Within DFT (PBEsol), cubic Cr₄InAgSe₈ [F4̄3m] (-2.25% (111) biaxial strain) is found to have a lattice parameter a of 10.56 Å, a density of 6.003 g/cm3, a mean nearest-neighbor separation of 2.492 Å, a shortest Ag–X distance (X in the first shell) of 2.526 Å, a largest Ag–ligand distance in the first coordination shell of 2.534 Å and a strain component in the direction normal to (111) of 2.138 %.
cubic SnZrBa₂O₆ [Fm3̄m] was studied in GW (G0W0 from PBE), where its theoretical bandgap energy equals 5.4 eV. When BaZr0.5Sn0.5O3 (alloy, Pm-3m) is measured, the band gap is 4.2 eV (UV-vis diffuse reflectance at room temperature).
Within WC, GaAlO3 [R3m] is found to have a conduction-band effective mass of 0.32 m_0.
AlN (uniaxial strain ∥ [112̄0]: +2%) was studied in B3PW91, where its theoretical bandgap energy equals 5.9 eV. In experiments on unstrained AlN (adamantine, P63mc), the band gap is 6.2 eV (300 K).
orthorhombic ordered Ta₀.₅Nb₀.₅As₀.₅P₀.₅ [Imm2] (uniaxial strain ∥ [100]: -1%) was studied in DFT (PBE), where its volume equals 17 A^3/atom.
Within DFT (PBEsol), CuAu-ordered In₀.₅Ga₀.₅Sb is found to have a volume of 32 A^3/atom.
tetragonal PdPt₆Li [P4/mmm] (uniaxial strain ∥ [001]: -3%) was studied in DFT (PBE), where its lattice parameter a equals 3.958 Å, its c-axis length equals 7.629 Å, its density equals 17.84 g/cm3, its mean nearest-neighbor separation equals 2.727 Å, its shortest Li–X distance (X in the first shell) equals 2.705 Å and its largest Li–ligand distance in the first coordination shell equals 2.799 Å.
Within PET-OMat-S+D3(BJ) (machine-learned potential), WZ InP (remark: without LO-TO splitting) is found to have a top zone-centre optical mode of 328 cm-1. As measured, InP (zinc blende (B3), F-43m) has a highest zone-centre phonon of 306.9 cm⁻¹ (confocal micro-Raman).
Within DFT (PBE), Cu3Au-type Pt₃Ti is found to have a ΔHf of -0.8 eV per atom.
Within PBE+U, tetragonal Ta₂Fe₂BaO₉ [I4/mmm] is found to have a volume of 15 A^3/atom.
tetragonal Ga₂Th [I4₁/amd] (-0.8% (001) biaxial strain) was studied in revTPSS, where its theoretical bandgap energy equals 0.0 eV. As measured, unstrained Ga2Th (Cc type, tetragonal, I41/amd) has a band gap of 0 eV (a metal, no gap).
monoclinic InCu₂ScO₄ [C2/m] (+3% (010) biaxial strain) was studied in r2SCAN meta-GGA, where its lattice parameter a equals 12.01 Å, its length of lattice vector b equals 3.189 Å, its c-axis length equals 5.848 Å, its density equals 5.276 g/cm3, its mean nearest-neighbor separation equals 1.945 Å and its shortest In–X distance (X in the first shell) equals 2.187 Å.
A sheet of Ti2Cl3Br3 was studied in DFT-LDA, where its net magnetic moment μ equals 0.2 Bohr magnetons per atom.
Within DFT (PBE), Pd2Ni3 [Immm] (spins ferromagnetic) is found to have a theoretical bandgap energy of 0.0 eV.
Within optB86b-vdW, a freestanding sheet of CrBr₃ is found to have a maximum spin magnetic moment on a single atom of 2.960 μB.
Within DFT (PBE), trigonal ordered Na₀.₅Li₀.₅TaO₂ [P3̄m1] is found to have a static relative permittivity of 13.
Within DFT (PBE), KMnBi [P4/nmm] is found to have a volume of 31 A^3/atom.
A freestanding sheet of PbO (uniaxially strained in-plane by +1.5%, normal to a shortest lattice vector) was studied in DFT (PBEsol), where its EA equals 2.0 eV.
Within MACE-MPA-0 (machine-learned potential), tetragonal CuMgPCl [I4̄m2] is found to have a volume of 19 A^3/atom.
hexagonal Al₃V₂Hf₃ [P6₃/mcm] (in the Hf₃Nb₂Al₃ lattice) was studied in DFT (PBEsol), where its average DOS within approximately ±0.4 eV of the Fermi level equals 0.952 states/eV per atom.
Within DFT (PBEsol), TaNb3S8 [P2/m] (+1.5% biaxial strain in the (001) plane) is found to have a largest Nb–ligand distance in the first coordination shell of 2.527 Å and a strain component in the direction normal to (001) of -1.487 %.
monoclinic Zn₅MgO₆ [Cm] (-0.8% (001) biaxial strain) was studied in DFT (PBE), where its volume equals 12 A^3/atom.
Within DFT (PBE), tetragonal Pb₄MgSSe₄ [I4mm] (+2.4% (110) biaxial strain) is found to have a strain component in the direction normal to (110) of -0.418 %.
Within DFT-LDA, monoclinic Ge₄N₄OS [Cm] (uniaxial strain ∥ [010]: +1%) is found to have a theoretical direct gap Eg,dir of 2.670 eV.